HSE06 hybrid DFT gives HfNb2Mo (Immm) an electronic density of states near the Fermi level (within about 0.2 eV) of 0.846 states/eV per atom and an average electron speed at the Fermi level of 5.082 10⁵ m/s. SevenNet-0 (machine-learned potential) gives ordered AlP0.5As0.5 (P1) a ΔE_f of -0.57 eV/atom. TASK predicts that stibnite Sb2S3 (Pnma) has an orientationally averaged effective hole mass (harmonic average) of 0.599 mₑ. When unstrained Fe3Ge (Pm-3m) is measured, the ordered moment is 2.2 μB (for Fe, magnetization and Mossbauer spectroscopy). TM predicts that L12 Fe3Ge ((001)-plane biaxial strain: +2%) has an electronic density of states near the Fermi level (within about 0.2 eV) of 0.682 states/eV per atom, an average electron speed at the Fermi level of 2.767 10⁵ m/s, a spin polarisation in the vicinity of the Fermi level of -33.54 %, a largest single-site spin moment (m_max) of 2.298 μ_B, a ΔE vs. the undeformed cell of 5.586 meV/atom and a mean in-plane stress σ_∥ (positive = tensile) of 3.248 GPa. DFT-LDA predicts that rhombohedral UCdO4 has a m_e* of 3.98 mₑ. r2SCAN meta-GGA predicts that Ni2GaSnAl (P2/m) has an electronic density of states near the Fermi level (within about 0.4 eV) of 0.235 states/eV per atom. DFT-LDA gives ordered Sc2S0.5Se0.5Te2 (Cm) (remark: doubtful) a m_e* of 0.55 mₑ. BLYP gives Ni3Pb (Pm-3m) (keeping the Pd3Pb lattice) a magnetic moment per atom of 0.00 μB/atom. rVV10 gives C7H7IN2S (P-1) (at 2 GPa) an orientationally averaged effective hole mass (harmonic average) of 1.989 mₑ. DFT (PBEsol) predicts that Sc4P3S (Cmmm) (+1.6% biaxial strain in the (100) plane, other dimensions held) has a calculated band-gap energy of 0.00 eV. DFT (PBEsol) predicts that ScNiO3 (R3c) has an elastic constant C13 of 136.2 GPa, an elastic constant C33 of 197.1 GPa, an elastic constant C44 of 74.82 GPa, a largest single-site spin moment (m_max) of 0.709 μ_B, a polycrystalline Poisson's ratio ν (Hill average) of 0.343 and a v_L (polycrystal) of 7.298 km s⁻¹. optB88-vdW gives ZrNi4Zn2Ge (P4/mmm) a calculated band-gap energy of 0.00 eV. r2SCAN meta-GGA predicts that ordered RbMg0.5Cd0.5F3 (Fm-3m) ((001)-plane biaxial strain: -2%) has a m_e* of 0.54 mₑ. r²SCAN-L gives C10H8Cl2CuI2N2 (P-1) (+0.5% uniaxial strain parallel to [100]) a largest single-site spin moment (m_max) of 0.540 μ_B. DFT (PBEsol) gives SmYCo (Immm) (remark: doubtful) a magnetic moment per atom of 1.99 μB/atom. HSE06 hybrid DFT predicts that YSc5AlN7 (R3m) has a calculated band-gap energy of 1.00 eV.